Q: What does LDA (VWN) give for WMoS2Se2 (P-6m2) (-3% biaxial strain in the (0001) plane)?
A: The calculated band gap is 0.7 eV.
When WMoS2Se2 (alloy, P63/mmc) is measured, the optical gap is 1.74 eV (nanostructure, UV-Vis absorbance).

Task: estimate the PBE result for tetrairon nitride (Pm-3m) (uniaxial ε_[001] = +1%, ε⊥ = 0) (remark: doubtful).
Answer: energy relative to the unstrained cell 0.133 meV/atom and uniaxial stress, positive in tension 0.053 GPa

Task: estimate the r2SCAN result for NiPt2Os (P4/mmm).
Answer: density of states within about 0.2 eV of the Fermi level 1.224 states/eV per atom

Q: What does RPBE give for rock-salt scandium bismuthide (Fm-3m)?
A: The density of states within about 0.2 eV of the Fermi level is 0.195 states/eV per atom and the mean Fermi velocity is 5.851 10⁵ m/s.

Task: estimate the PET-OMAD-S (machine-learned potential) result for HfTi2CN2 (Immm) (at 12 GPa).
Answer: volume 10 Å³ per atom

Q: What does r2SCAN give for Cu3Co3Mg2C2 (P-4m2) (fixed Mg2Co3Pt3C2 cell)?
A: The net magnetic moment is 0.5 μB per atom.

Task: estimate the r²SCAN+D3(BJ) result for B1 barium selenide (+0.75% isotropic strain within the (001) plane).
Answer: energy relative to the unstrained cell 0.986 meV/atom and mean in-plane stress, positive in tension 0.746 GPa

Q: What does PBEsol give for PdCo5Ge2Si (Amm2) (at 3 GPa)?
A: The net magnetic moment is 0.4 μB per atom.

Task: estimate the r2SCAN result for KScZr2O6 (Pmm2).
Answer: mean electron effective mass 0.89 electron masses

Q: What does r2SCAN give for V5B2Si (I4/mcm) (+1% uniaxial strain along [110])?
A: The mean transverse strain is -0.212 %.

Task: estimate the PBEsol result for MnCoB2 (Pmn21) (remark: doubtful: it includes the strain energy of another functional's geometry).
Answer: formation energy -0.5 eV per atom

Task: estimate the PET-OMat-S (machine-learned potential) result for CdCu (Pm-3m) (remark: without LO-TO splitting).
Answer: highest zone-center phonon frequency 154 cm⁻¹

Task: estimate the revPBE result for ordered Ba0.5Sr0.5ZrO3 (P4/mmm) (remark: doubtful: it includes the strain energy of another functional's geometry).
Answer: energy relative to the I-42m structure 3.61 meV/atom

Q: What does PET-MAD-S 1.6 (machine-learned potential) give for YN (F-43m)?
A: The shear modulus (Hill average) is 38.27 GPa, the Young's modulus (Hill average) is 103.1 GPa, the energy relative to the rocksalt structure is 296.8 meV/atom, the Poisson's ratio (Hill average) is 0.347, the longitudinal speed of sound in a polycrystal is 5.908 km/s and the transverse speed of sound in a polycrystal is 2.858 km/s.

Task: estimate the LDA result for SnVS4 (C2/m) (uniaxially strained by +1.6% along [001]).
Answer: volume 19 Å³ per atom

Q: What does GFN1-xTB (tight binding) give for Ga2AlAs3 (P3m1) (-2.25% biaxial strain in the (0001) plane)?
A: The volume is 23 Å³ per atom.

Q: What does PBE give for zinc-blende ZnSe?
A: The volume is 24 Å³ per atom.
When it is measured, the volume is 22.55 Å³/atom (diffraction).

Q: What does r2SCAN give for InLiOTe (Pmm2) (-1.5% isotropic strain within the (001) plane) (remark: doubtful: it relaxed to a cell whose proportions differ from the given one's by over 8%)?
A: The density of states within about 0.2 eV of the Fermi level is 0.199 states/eV per atom, the mean Fermi velocity is 4.314 10⁵ m/s, the energy relative to the unstrained cell is 1.101 meV/atom and the mean in-plane stress, positive in tension is -0.567 GPa.

Task: estimate the LDA result for rhombohedral Pb3P2O8 ((11-20) in-plane biaxial strain of +3%, no out-of-plane cell relaxation).
Answer: calculated band gap 2.9 eV

Task: estimate the PBEsol result for In2Fe3 (R-3m) (+0.5% isotropic strain within the (0001) plane).
Answer: lattice constant a 5.244 Å, lattice constant c 19.35 Å, density 8.585 g/cm³, mean distance to the nearest neighbour 2.531 Å, shortest distance from Fe to its first shell of neighbours 2.429 Å and longest distance from Fe to its first shell of neighbours 2.798 Å

Q: What does PBE give for MoRe (Pm-3m)?
A: The longitudinal speed of sound in a polycrystal is 5.567 km/s, the transverse speed of sound in a polycrystal is 2.855 km/s and the elastic Debye temperature is 383.0 K.
In experiments on Mo0.5Re0.5 (alloy, β (bcc), Im-3m), the Debye temperature is 320 K (calorimetric).

Task: estimate the PBEsol result for MgCdZn2O4 (P3m1).
Answer: calculated smallest direct gap 0.387 eV

Q: What does WC give for GaBNP (P3m1)?
A: The calculated band gap is 0.4 eV.

Task: estimate the CHGNet 0.3.0 (machine-learned potential) result for TaPO5 (C2/c) (-1.2% isotropic strain within the (100) plane).
Answer: volume 13 Å³ per atom
In experiments on unstrained TaPO5 (P21/c), the volume is 14.08 Å³/atom (diffraction).

Task: estimate the PET-OMat-S+D3(BJ) (machine-learned potential) result for NaMgAs (P4/nmm).
Answer: volume 22 Å³ per atom
In the lab, NaMgAs (P4/nmm) shows a volume of 23.18 Å³/atom (diffraction).

Q: What does PBE give for MnCd2ZnO4 (P3m1) (on the lattice of MgCd2ZnO4)?
A: The net magnetic moment is 0.6 μB per atom.

Task: estimate the HSE06@PBE result for In2GeSiO7 (Cm).
Answer: calculated smallest direct gap 4.341 eV

Task: estimate the r2SCAN result for hexagonal close-packed ruthenium.
Answer: density of states within about 0.2 eV of the Fermi level 0.757 states/eV per atom and mean Fermi velocity 7.137 10⁵ m/s

Task: estimate the PBE result for Fe3Co4Ni2Si3 (P-3m1) (-2% biaxial strain in the (0001) plane).
Answer: strain normal to the (0001) plane 1.936 %

Task: estimate the HSE06 result for brookite (titanium dioxide) (+5.4% [010]/[001] shear strain).
Answer: calculated band gap 3.9 eV
Experiment gives unstrained TiO2 (brookite, Pbca) a band gap of 3.2 eV.

Task: estimate the HSE06 result for a 2D sheet of ScBi2SbTe6.
Answer: calculated smallest direct gap 1.696 eV

Task: estimate the PBE result for HfTaNbZrO8 (Cmm2).
Answer: volume 13 Å³ per atom